Simulation summary

Within DFT-PBE, Y3ScGaInN6 [Cm] (remark: doubtful: it includes the strain energy of another functional's geometry) is found to have a ΔH$_{f}$ of -1.06 eV per atom.
The (010) surface of HfO2 [Pca21] (5.0 Å film) was studied in DFT (LDA), where its E$_{vac}$ − E$_{CBM}$ equals 4.31 eV. Measurements on HfO2 (phase not stated) find an electron affinity of 2.7 eV.
A (100)-oriented surface of SrSnP [P4/nmm] (4.3 Å film) was studied in DFT-PBEsol, where its workfunction equals 3.36 eV.
A nanosheet of VTeSe [P3m1] (2 layers) was studied in PBE+D3(BJ), where its net magnetic moment μ equals 0.27 Bohr magnetons per atom.
Within r2SCAN+rVV10, a (100)-oriented surface of SrIn$_{2}$Al$_{2}$ [Imm2] (7.1 Å film) (remark: doubtful: it includes the strain energy of another functional's geometry) is found to have a γ$_{surf}$ of 0.83 J m-2.
A (11-20)-oriented surface of GaVGe$_{2}$ [P3m1] (4.1 Å film) was studied in DFT-PBEsol, where its γ$_{surf}$ equals 0.67 J m-2.
Within PBE+D3(BJ), SnGeSe$_{3}$S [Pm] is found to have a ΔH$_{f}$ of -0.29 eV per atom.
Within rSCAN, a (10-10)-oriented surface of wurtzite AlN (16.2 Å film) is found to have an E$_{vac}$ − E$_{VBM}$ of 5.88 eV. As measured, AlN (P63mc) has an ionisation energy of 9.5 eV (air-exposed epitaxial film, unchanged after sputter and anneal, synchrotron ARUPS).
A (001)-oriented surface of MoSi2-type AlAu$_{2}$ (4.4 Å film) was studied in DFT (r2SCAN), where its workfunction equals 4.63 eV.
The (100) surface of Cd2SSe [P4/nmm] (6.0 Å film) was studied in DFT (LDA), where its density of electronic states g(E) within roughly 0.2 eV on either side of the Fermi level equals 0.392 states/eV per atom.
The (001) surface of β-FeB [Pnma] (7.9 Å film) was studied in DFT-PBE, where its workfunction equals 4.72 eV. In the lab, FeB (Pnma) shows a work function of 3.6 eV.
A (010)-oriented surface of Ga [Cmce] (15.3 Å film) was studied in DFT (LDA), where its density of electronic states g(E) within roughly 0.2 eV on either side of the Fermi level equals 0.548 states/eV per atom.
Within RPBE, a (010)-oriented surface of TaW [Cmmm] (4.6 Å film) is found to have a workfunction of 4.58 eV.
Within hybrid DFT (HSE06), the point defect Va$_{Sb}^{×}$ in a sheet of BiSbSeTe$_{2}$ (35-atom cell) is found to have a theoretical largest spacing between adjacent energy levels near the Fermi level of 1.122 eV, a theoretical energy of the lowest unoccupied state relative to the highest occupied state of 0.191 eV and a largest atomic spin magnetic moment of 0.182 μ_B.
Within DFT-PBEsol, the point defect As$_{Se}$ (next to 4 Zn) in MgZn$_{4}$Se$_{3}$Te$_{2}$ [Cm] (11.1% As) is found to have a theoretical largest spacing between adjacent energy levels near the Fermi level of 1.170 eV and a theoretical energy of the lowest unoccupied state relative to the highest occupied state of 0.000 eV.
A (10-10)-oriented surface of Pt$_{2}$Al$_{3}$ [P-3m1] (3.6 Å film) was studied in vdW-DF-cx, where its workfunction equals 4.46 eV.
CsRbCd2F6 [Fm-3m] was studied in revPBE+D3, where its K$_{0}$ equals 55 GPa.
Within DFT (r2SCAN), Pt substituting for Fe in LiFeP [P4/nmm] (1 in 8) is found to have a density of electronic states g(E) within roughly 0.4 eV on either side of the Fermi level of 0.360 states/eV per atom.
BaSrCa$_{2}$F$_{8}$ [P2/m] was studied in hybrid DFT (HSE06) (remark: doubtful: it includes the strain energy of another functional's geometry), where its formation energy referenced to the R-3m phases of BaCaF$_{4}$ and SrCaF$_{4}$ equals 5.987 meV atom⁻¹.
Within DFT-PBEsol, In2Bi [P63/mmc] is found to have a cell parameter a of 5.404 Å, a lattice constant c of 6.607 Å, a calculated density of 8.719 g/cm^3, an average nearest-neighbor distance ⟨d$_{NN}$⟩ of 3.181 Å and a shortest interatomic distance d$_{min}$ of 3.120 Å. In the lab, it shows a = 5.473, c = 6.533 Å (hexagonal, single crystal, 150 K, single-crystal X-ray diffraction).
Within DFT-PBE, the point defect In$_{Ga}^{×}$ in InGaO$_{3}$ [R3c] (40-atom cell, from the pure elements) is found to have a ΔE$_{f}$ of 0.86 eV.
Ti$_{2}$NbVSi$_{8}$ [C222] was studied in DFT-PBE (remark: doubtful: it includes the strain energy of another functional's geometry), where its ΔH$_{f}$ equals -0.52 eV per atom.
A (010)-oriented surface of CaAg [Cmcm] (17.1 Å film) was studied in DFT-PBE (remark: doubtful), where its γ$_{surf}$ equals 0.55 J m-2.
Within HSE06@PBE, the point defect Va$_{O}^{×}$ (3-fold site) in monoclinic ZrO$_{2}$ (24-atom cell) is found to have a theoretical largest spacing between adjacent energy levels near the Fermi level of 3.894 eV and a theoretical energy of the lowest unoccupied state relative to the highest occupied state of 1.451 eV. Experimentally, undoped ZrO2 (P21/c) has a band gap of 5.5 eV.